Task: estimate the PET-MAD-S 1.6 (machine-learned potential) result for TaVS$_{5}$ (#25) (remark: without LO-TO splitting).
Answer: highest-frequency Γ mode without LO–TO splitting 609 cm^-1

Task: estimate the PBE result for SnSi$_{5}$C$_{6}$ (#157).
Answer: calculated lowest direct band-gap energy E$_{dir}$ 2.469 eV

Task: estimate the PBEsol result for GeTiO$_{3}$ (#99).
Answer: lowest zone-center optical phonon frequency (negative if imaginary) -107.7 cm^-1

Q: What does MACE-MPA-0 (machine-learned potential) give for Ge$_{2}$Ta$_{2}$O$_{7}$ (#227) (remark: without LO-TO splitting)?
A: The highest-frequency Γ mode without LO–TO splitting is 857 cm^-1.

Q: What does non-SCC DFTB+LJ (tight binding) give for h-BN (P63/mmc) (-0.8% uniaxial strain along [1-100])?
A: The electron band mass is 0.57 m₀.

Q: What does PBE give for zircon-type LuVO$_{4}$ (#141) (under uniaxial strain of +1.5% in the [001] direction)?
A: The V/N is 13.2 Å^3/atom.
In the lab, unstrained LuVO4 (I41/amd) shows a volume of 12.80 Å³/atom (298 K, diffraction).

Task: estimate the SCAN result for wolframite NiWO$_{4}$ (spins antiparallel between neighbouring (100) planes) (remark: doubtful: it includes the strain energy of another functional's geometry).
Answer: total energy minus that of the run with ferromagnetic starting moments -17.32 meV per Ni atom

Q: What does LDA give for CdI2-type FeBr$_{2}$ (uniaxial ε_[11-20] = +2%, ε$_{⊥}$ = 0)?
A: The calculated VBM–CBM gap is 0.00 eV.

Task: estimate the PBE result for TaNbSe$_{5}$ (#8) (uniaxial ε_[001] = +3%, ε$_{⊥}$ = 0).
Answer: strain energy 1.109 meV/atom and σ (uniaxial, tension positive) 0.561 GPa

Task: estimate the r²SCAN result for gamma-Nb$_{4}$N$_{3}$ (shear strain of +3.6% between the [110] and [001] directions).
Answer: DOS near E$_{F}$ (about ±0.2 eV) 0.370 states/eV per atom

Task: estimate the rigid-ion Morse (force field) result for geikielite (MgTiO$_{3}$) (under uniaxial strain of -2% in the [11-20] direction).
Answer: V/N 10.5 Å^3/atom
When unstrained MgTiO3 (R-3) is measured, the volume is 10.25 Å³/atom (diffraction).

Task: estimate the rev-vdW-DF2 result for ordered WSe$_{1.25}$Te$_{0.75}$ (#8) (+0.8% (100) biaxial strain) (remark: doubtful).
Answer: electron band mass 0.47 m₀

Q: What does CHGNet 0.3.0 (machine-learned potential) give for Cs2CdSeSO6 (R3m) (at 1.5 GPa)?
A: The V/N is 18.0 Å^3/atom.

Q: What does GW (G0W0@PBEsol) give for ordered W$_{0.5}$Mo$_{0.5}$Se$_{2}$ (#187) (shear strain of +3.6% between the [1-100] and [11-20] directions)?
A: The calculated VBM–CBM gap is 1.14 eV.
Experiment gives W0.5Mo0.5Se2 (monolayer, P63/mmc) an optical gap of 1.65 eV (monolayer, 12 K, photoluminescence).

Q: What does PBE+D3(BJ) give for ordered Cd$_{0.5}$Hg$_{0.5}$Cl$_{0.75}$I$_{1.25}$ (#25) (+3% (001) biaxial strain)?
A: The reciprocal of the direction-averaged inverse hole effective mass is 0.880 m₀, the strain energy is 2.811 meV/atom and the average of the two in-plane principal stresses (tension taken as positive) is 0.414 GPa.

Q: What does r²SCAN give for cristobalite-like BPO$_{4}$ (under uniaxial strain of -0.5% in the [100] direction)?
A: The electron band mass is 0.56 m₀.

Task: estimate the GLLB-SC result for ordered GaSe$_{0.5}$S$_{0.5}$ (#187).
Answer: calculated VBM–CBM gap 1.91 eV

Q: What does PBE give for Li$_{2}$TiO$_{3}$ (#71)?
A: The volumetric mass density is 3.455 g/cc and the nearest-neighbor distance averaged over all atoms is 1.990 Å.
Experiment gives Li2TiO3 (C2/c) a density of 3.42 g/cm³.

Q: What does WC give for TiCoBi (#216)?
A: The ΔE$_{f}$ is -0.24 eV/atom.

Task: estimate the PET-OMAD-S (machine-learned potential) result for YZnPO (#166) (-1.6% (10-10) biaxial strain).
Answer: strain energy 5.143 meV/atom and average of the two in-plane principal stresses (tension taken as positive) -3.302 GPa

Task: estimate the r²SCAN result for Ag$_{4}$V$_{2}$O$_{7}$ (#164).
Answer: magnetization M 0.00 μ_B/atom

Q: What does LAK give for cubic perovskite CsPbF$_{3}$?
A: The V/N is 22.9 Å^3/atom.
In the lab, it shows a volume of 21.77 Å³/atom (diffraction).

Q: What does PBE give for Ti$_{3}$Ru$_{5}$RhAl$_{3}$ (#99) (under uniaxial strain of +4.5% in the [100] direction)?
A: The c-axis length is 17.91 Å, the volumetric mass density is 7.987 g/cc, the nearest-neighbor distance averaged over all atoms is 2.630 Å, the d$_{min}$(Ti–first shell) is 2.607 Å, the longest Ti bond length in the first coordination shell is 3.196 Å and the mean ε$_{trans}$ is -1.141 %.

Task: estimate the PBEsol result for Ga$_{2}$Al$_{2}$N$_{3}$As (#6) (under uniaxial strain of -1% in the [100] direction).
Answer: longest Al bond length in the first coordination shell 2.016 Å and mean ε$_{trans}$ 0.231 %